Simulation summary

WGeSi [I4mm] by SevenNet-l3i5 (machine-learned potential) => volume 14.5 Å³ per atom
rock-salt ZrN [Fm-3m] by DFT-LDA => volume 11.6 Å³ per atom; vs measured: volume = 11.99 Å³/atom (diffraction)